Formula	Symmetry	Theory	Volume per atom [Å^3/atom]	observed
MnCoP	#62	SevenNet-l3i5 (machine-learned potential)	11.3	volume 11.63 Å³/atom (diffraction)
Nb2C	P-3m1	PET-OMAD-S (machine-learned potential)	13.8	-
SbNbSe4	#10	PBE+D3(BJ)	24.1	-
Cs3Cu2AuZr3N6	#21	PBE	21.2	-
Ti3MoN2	#5	r2SCAN	12.5	-
K2NaAlAsP	#46	PET-OMat-S (machine-learned potential)	27.0	-
CaI2	#58	PBEsol	39.9	-
In4As3N	Pm-3m	PET-OMAD-S (machine-learned potential)	20.5	-